formula, space group, case, experimental value, functional, remark, result
famatinite (Cu3SbS4), -, (100) in-plane biaxial strain of -3%, unstrained Cu3SbS4 (I-42m): volume 19.55 Å³/atom (diffraction), DFT (PBEsol), -, volume per atom 18.7 Å3/atom
InSe, -, "sheet, -0.75% biaxial strain in its plane", -, DFT (PBE), -, avg. NN distance rNN 2.676 Å; separation of the outermost nuclei along the surface normal 5.408 Å; distance from indium to the closest atom in its first coordination shell 2.676 Å; d_max from In to its first coordination shell 2.827 Å
TaCoCu, Cmcm, +1.5% shear strain between [001] and [010], -, DFT (PBEsol), -, DOS near EF (about ±0.4 eV) 1.197 states/eV per atom; degree of spin polarisation around EF -3.26 %; maximum site-projected spin moment 0.779 Bohr magnetons; total energy per atom referenced to zero strain 0.710 meV per atom; τ 1.196 GPa
selenium, P3121, -, smallest direct gap 1.95 eV (at an unstated temperature), revPBE+D3, -, calculated smallest valence-to-conduction band gap at the same k-point 0.690 eV
VZrN2, P4/mmm, -, -, DFT (r2SCAN), doubtful, net magnetization 0.51 Bohr magnetons per atom
ZnSnO2, P4mm, -, -, HSE06@PBE, -, calculated Eg 2.26 eV
ordered Sn0.5Ge0.5STe, Pm, 6 GPa, -, r2SCAN+D3(BJ), -, DOS near EF (about ±0.2 eV) 0.417 states/eV per atom
CsRbZrCl6, F-43m, -, -, DFT-LDA, without LO-TO splitting, highest optical phonon frequency at Γ 334 cm⁻¹